Q: What does MACE-MPA-0 (machine-learned potential) give for Fe2 In1 Si1 (P4/mmm)?
A: The volume is 14 Å³/atom.

Q: What does SevenNet-l3i5 (machine-learned potential) give for Au12 Bi3 Sb1 (Fmm2) (remark: doubtful: it relaxed to a cell whose proportions differ from the given one's by over 8%)?
A: The volume is 22 Å³/atom.

Task: estimate the r2SCAN result for Li2BaSiO4 (I-42m).
Answer: volume 12 Å³/atom
When Li2BaSiO4 (P63cm) is measured, the volume is 12.55 Å³/atom (298 K, diffraction).

Q: What does r2SCAN give for Ge4 La3 Pd2 (C2/m) (-1% uniaxial strain along [010])?
A: The volume is 23 Å³/atom.

Q: What does r2SCAN give for Co1 Cu2 Hf2 Ir1 Sc2 (P-4m2) (+4.5% biaxial strain in the (100) plane)?
A: The volume is 17 Å³/atom.

Q: What does BEEF-vdW give for Hf5 Ni3 (P4/mmm)?
A: The volume is 18 Å³/atom.

Task: estimate the rev-vdW-DF2 result for S1 Se5 V1 Zr2 (Cm).
Answer: volume 23 Å³/atom

Q: What does rVV10 give for C8H24Cl2AgN4O8 (P-1)?
A: The volume is 9 Å³/atom.

Q: What does PBEsol give for Ge1 Se4 Te1 Zn4 (I4/m)?
A: The volume is 20 Å³/atom.

Q: What does MACE-MPA-0 (machine-learned potential) give for Cr1 Hf1 N4 Ti2 (R3m) (at 8 GPa)?
A: The volume is 10 Å³/atom.

Task: estimate the SCAN result for ordered CdTe0.75S0.25 (Pm-3m).
Answer: volume 26 Å³/atom

Task: estimate the PBEsol result for IrGe (P63mc).
Answer: volume 21 Å³/atom
When IrGe (Pnma) is measured, the volume is 15.37 Å³/atom (diffraction).

Task: estimate the PBEsol result for Ir1 Si1 Zr1 (Pnma).
Answer: volume 16 Å³/atom

Task: estimate the r2SCAN+rVV10 result for ordered CGe0.5Si0.5 (R3m) (-2% biaxial strain in the (0001) plane).
Answer: volume 12 Å³/atom

Task: estimate the rMS-RPBEl result for Al7 Pd2 Y3 (R-3m).
Answer: volume 19 Å³/atom

Q: What does PBEsol give for Cs2 F4 I2 Sn1 (I4/mmm)?
A: The volume is 29 Å³/atom.